Computed values

When Ta2O5 (space group Cmmm) (started as Cmmm) is calculated with GW (G0W0 from PBE), the computed smallest direct gap is 4.056 eV. In experiments on Ta2O5 (Amm2), the band gap is 4.0 eV (powder, diffuse reflectance).

When monoclinic GaAlO3 (space group C2/m) is calculated with PBE0@PBE, the computed smallest direct gap is 6.088 eV. Measurements on GaAlO3 (alloy, R-3c) find a band gap of 6.45 eV (film, XPS energy-loss onset).